DFT results

We ran TPSSh on La2SeO5 [Aem2] (at 4 GPa) and found that its calculated VBM–CBM gap is 4.23 eV.

When Zn2STe [R3m] (+5.4% shear strain between [0001] and [1-100]) is calculated with HSE06, the calculated VBM–CBM gap is 1.23 eV. Measurements on unstrained ZnS0.5Te0.5 (alloy) find a band gap of 2.36 eV.

We ran HISS on cubic ScAu2Ga [Fm-3m, #225] and found that its calculated VBM–CBM gap is 0.00 eV.

When FrRbTiCl6 [F-43m] is calculated with r2SCAN, the calculated VBM–CBM gap is 2.55 eV.

When monoclinic KHS [P2_1/m, #11] is calculated with rSCAN, the calculated VBM–CBM gap is 3.69 eV.

We ran evGW@r²SCAN on orthorhombic Cs3RbSr2Ca2As4 [Fmm2, #42] and found that its calculated VBM–CBM gap is 2.33 eV.

We ran LC-ωPBE on monoclinic Cd2MgHg2ZnS6 [Cm, #8] and found that its calculated VBM–CBM gap is 6.85 eV.

We ran DD-r²SCANH on rhombohedral MgZn3S2Se2 [R3m, #160] and found that its calculated VBM–CBM gap is 3.25 eV.

We ran PBEsol on orthorhombic K3H2F [Immm, #71] (at p = 1.5 GPa) and found that its calculated VBM–CBM gap is 3.70 eV.

We ran HSE06 on Si5C3 [R3m] (+1% uniaxial strain along [0001]) and found that its calculated VBM–CBM gap is 0.00 eV.

We ran PBEsol on Ta2W3Ni [R-3m] and found that its calculated VBM–CBM gap is 0.00 eV.

We ran HSE06 on trigonal CsAgPbF6 [P312, #149] and found that its calculated VBM–CBM gap is 3.04 eV.

When cubic Ba3La [Fm-3m, #225] is calculated with HSE06, the calculated VBM–CBM gap is 0.00 eV.

We ran LDA on MgLuNS [P4/mmm] (on the lattice of MgScNS) and found that its calculated VBM–CBM gap is 0.18 eV.

We ran r2SCAN on Cu2Sb-type MnAlGe [P4/nmm, #129] (at p = 5 GPa) and found that its calculated VBM–CBM gap is 0.00 eV. In experiments on MnAlGe (P4/nmm) at ambient pressure, the band gap is 0 eV (metallic, no gap).

When 4Hb-TaS2 (-1.5% equibiaxial strain in (11-20)) is calculated with LDA, the calculated VBM–CBM gap is 0.00 eV.

When monoclinic Tl2SnCd2Te4 [C2/m, #12] is calculated with HISS+SOC, the calculated VBM–CBM gap is 0.95 eV.

When tetragonal CsZnAs [P4/nmm, #129] is calculated with HSEsol, the calculated VBM–CBM gap is 0.41 eV.

We ran HISS+SOC on orthorhombic InAl2NAs2 [Imm2, #44] (constrained to the InAl2NP2 lattice) and found that its calculated VBM–CBM gap is 1.47 eV.

We ran HSE06 on trigonal Hg2Zn4SeTe5 [P3m1, #156] and found that its calculated VBM–CBM gap is 0.51 eV.

We ran HISS on CaMgRh2C2 [Fmmm] and found that its calculated VBM–CBM gap is 0.00 eV.

We ran LDA on tetragonal InGa2P2As [I-4m2, #119] (at p = 1.5 GPa) and found that its calculated VBM–CBM gap is 0.84 eV.

When monoclinic InAlTe2 [Cc, #9] is calculated with LDA (remark: doubtful: the gap is so narrow that the bands may be crossed or inverted), the calculated VBM–CBM gap is 0.02 eV.

When orthorhombic Y2ZnIn [Amm2, #38] is calculated with r²SCAN+SOC, the calculated VBM–CBM gap is 0.00 eV.

When tetragonal AgLiHgSiSe4 [I-4, #82] is calculated with Hartree-Fock+SOC, the calculated VBM–CBM gap is 7.35 eV.

We ran HSE06 on orthorhombic Cs2Pt3Te4 [Fmmm, #69] and found that its calculated VBM–CBM gap is 1.69 eV.

We ran HISS on cubic Na [Im-3m, #229] (-0.75% equibiaxial strain in (111)) and found that its calculated VBM–CBM gap is 0.00 eV. When unstrained Na (bcc, Im-3m) is measured, the band gap is 0 eV (a metal, no gap).

When B1 InN is calculated with TM (remark: doubtful: the gap is so narrow that the bands may be crossed or inverted), the calculated VBM–CBM gap is 0.02 eV. Measurements on InN (phase not stated) find a band gap of 0.7 eV (298 K, low doping, approximate).

When tetragonal Ga2S2Te [I4_1md, #109] is calculated with N12, the calculated VBM–CBM gap is 2.14 eV.

When cubic Ag4I3Cl [Pm-3m, #221] is calculated with vdW-DF3-opt2 (remark: doubtful: the gap is so narrow that the bands may be crossed or inverted), the calculated VBM–CBM gap is 0.13 eV.

When Sn4Te5 [I4/m] is calculated with PBEsol+D3(BJ), the calculated VBM–CBM gap is 0.00 eV.

We ran HSE03+SOC on orthorhombic ZrTiSi [Ima2, #46] and found that its calculated VBM–CBM gap is 0.00 eV.